Computed values

Q: What does DFT-r2SCAN give for ordered ScAs0.5Sb0.5 (R-3m, no. 166) (+1.5% (10-10) biaxial strain, out-of-plane dimension fixed)?
A: The DOS near EF (about ±0.2 eV) is 0.152 states/eV per atom, the Fermi velocity averaged over the Fermi surface is 6.378 10⁵ m/s, the energy relative to the unstrained structure is 5.616 meV/atom and the mean in-plane normal stress in the tension-positive convention is 2.667 GPa.

Q: What does PET-MAD-S 1.6 (machine-learned potential) give for Au2MgF8 (I422, no. 97) (remark: without LO-TO splitting)?
A: The highest optical phonon frequency at Γ is 576 cm-1.

Q: What does DFT-r2SCAN give for ordered In0.4Al0.6P0.2As0.8 (Imm2, no. 44)?
A: The hole effective mass (harmonic mean over directions) is 0.225 m_0.

Task: estimate the DFT-PBEsol result for ordered Ta0.5Nb0.5N (Pm, no. 6) (Pm ordering, 33% unlike pairs).
Answer: theoretical bandgap energy 0.00 eV

Q: What does DFT (LDA) give for urea (CH4N2O) (under an applied pressure of 3 GPa)?
A: The hole effective mass (harmonic mean over directions) is 3.722 m_0.

Q: What does DFT-r2SCAN give for AlSiSb (P-3m1, no. 164)?
A: The V/N is 26.5 Å³/atom.

Task: estimate the SevenNet-0 (machine-learned potential) result for Cu5AgCo (R3m, no. 160).
Answer: V/N 12.7 Å³/atom

Q: What does PET-OMat-S (machine-learned potential) give for Fe6GaSi (R-3m) (remark: without LO-TO splitting)?
A: The highest optical phonon frequency at Γ is 338 cm-1.

Q: What does DFT-HSE06 give for InAg2LaO2Se2 (P4mm, no. 99) (at the lattice parameters of LaAg2BiO2Se2)?
A: The theoretical bandgap energy is 0.00 eV.

Q: What does PET-OMAD-S (machine-learned potential) give for Pd18Ta2Cd3Li (I4mm, no. 107)?
A: The K0 is 169 GPa.

Q: What does BEEF-vdW give for Rh2CrTe4 (C2/m, no. 12)?
A: The magnetization M is 0.47 Bohr magnetons per atom.

Task: estimate the vdW-DF3-opt2 result for HgPbSe2 (Amm2, no. 38) (under an applied pressure of 1 GPa).
Answer: theoretical bandgap energy 0.00 eV

Task: estimate the DFT-PBEsol result for HfAg3F7 (Cm, no. 8) (remark: doubtful).
Answer: hole effective mass (harmonic mean over directions) 5.741 m_0

Task: estimate the MS2 result for In6P3AsSb2 (P3m1, no. 156) (remark: doubtful: it includes the strain energy of another functional's geometry).
Answer: heat of formation -0.12 eV/atom

Q: What does SevenNet-0 (machine-learned potential) give for Lu3O8 (P-62m, no. 189) (remark: without LO-TO splitting)?
A: The highest optical phonon frequency at Γ is 821 cm-1.

Task: estimate the r2SCAN+D3(BJ) result for SiH8 (I-4m2, no. 119) (under an applied pressure of 1 GPa).
Answer: V/N 9.3 Å³/atom

Task: estimate the DFT-PBEsol result for ordered AgZnAl0.5Ga0.5S3 (P1, no. 1) (remark: doubtful).
Answer: ε(0) 9.3

Q: What does PET-OMAD-S+D3(BJ) (machine-learned potential) give for Li2InGaSe2Te2 (Aem2)?
A: The K0 is 31 GPa.

Q: What does DFT-HSE06 give for ZrAl2BaO6 (P2_1/c, no. 14) (under an applied pressure of 10 GPa)?
A: The theoretical minimum direct band gap is 5.716 eV.

Task: estimate the GW (G0W0@HSE06) result for ordered MgS0.25Se0.5Te0.25 (C2, no. 5).
Answer: absorption edge at α = 10 μm⁻¹ 5.159 eV, reflectance (589 nm) 12.63 %, RI at 589 nm 2.103, extinction coefficient at 589 nm 0.000, RI at 193 nm 3.200 and extinction coefficient at 193 nm 1.235

Task: estimate the DFT-HSE06 result for scheelite-type yttrium orthovanadate.
Answer: theoretical minimum direct band gap 4.489 eV and hole effective mass (harmonic mean over directions) 2.332 m_0
In the lab, YVO4 (I41/amd) shows a band gap of 3.8 eV.

Task: estimate the DFT-PBEsol result for Cu3NO3Se (R3c, no. 161) (remark: doubtful).
Answer: average distance from the Cu site to its 2 nearest neighbors 1.856 Å

Q: What does DFT-r2SCAN give for silver bifluoride (P6_3/mmc, no. 194)?
A: The K0 is 45 GPa.

Task: estimate the DFT-r2SCAN result for SnMn3N (Cmcm, no. 63) (remark: doubtful: it relaxed to a cell whose proportions differ from the given one's by over 8%).
Answer: DOS near EF (about ±0.2 eV) 0.599 states/eV per atom, spin polarization ratio near the Fermi energy -14.32 %, Hill shear modulus 43.62 GPa, Young's modulus (Voigt–Reuss–Hill average) 100.8 GPa, largest single-site spin moment (m_max) 3.392 μ_B and Poisson's ratio (Voigt–Reuss–Hill average) 0.156
In the lab, SnMn3N (Pm-3m) shows an ordered moment of 2.5 μB (powder, for Mn, 250 K, neutron diffraction).

Q: What does DFT-PBEsol give for MoSe2 (P-6m2) (at 1.5 GPa)?
A: The hole effective mass (harmonic mean over directions) is 1.288 m_0 and the median photon energy of the optical transitions is 3.857 eV.
Experiment gives MoSe2 (phase not stated) a hole mass of 0.67 m_e (monolayer, spin-resolved, lighter of two spin-split valence bands).

Task: estimate the PET-OMat-S (machine-learned potential) result for Pt2YGe2 (I4/mmm, no. 139).
Answer: maximum zone-centre phonon frequency ω_max of the modelled cell 263.6 cm-1

Q: What does DFT-r2SCAN give for BiBa2Br (R-3m, no. 166) (at the lattice parameters of Ba2BiI)?
A: The Hill shear modulus is 8.64 GPa, the Young's modulus (Voigt–Reuss–Hill average) is 21.64 GPa, the C11 is 32.31 GPa, the C12 is 10.71 GPa and the C13 is 7.29 GPa.

Task: estimate the DFT (LDA) result for Sn2P3O10 (Cm).
Answer: DOS near EF (about ±0.4 eV) 0.233 states/eV per atom

Q: What does rev-vdW-DF2 give for aluminum monotelluride (C2/m, no. 12) (at the lattice parameters of GaTe) (remark: doubtful)?
A: The average electron effective mass is 0.38 m_0.

Task: estimate the vdW-DF-cx result for C8H12N4 (P-1, no. 2) (-1.2% uniaxial deformation along [001]).
Answer: average electron effective mass 4.43 m_0

Task: estimate the SCAN0 result for SnBa6O8 (Fm-3m, no. 225) (-3% biaxial strain parallel to (001)).
Answer: theoretical minimum direct band gap 3.583 eV

Task: estimate the vdW-DF2 result for aluminum telluride (I4_1md, no. 109).
Answer: average electron effective mass 0.42 m_0